Computed values

In the lab, Ti5Te4 (I4/m) shows a volume of 21.65 Å³/atom (diffraction).
Q: What does r2SCAN+rVV10 give for Ti5Te4 (space group I4/m, No. 87)?
A: The cell volume per atom is 22.4 Å3/atom.

Task: estimate the r2SCAN+rVV10 result for chalcopyrite cadmium tin arsenide(1 1 0) (space group I-42d, No. 122).
Answer: specific surface energy 0.68 J/m²

Q: What does HSE give for HgBaS2 (space group Pmc21, No. 26)?
A: The calculated lowest direct bandgap is 2.04 eV.

Q: What does r²SCAN give for Ti4Ca4O11(1 -1 1) (space group P1, No. 1)?
A: The specific surface energy is 1.12 J/m².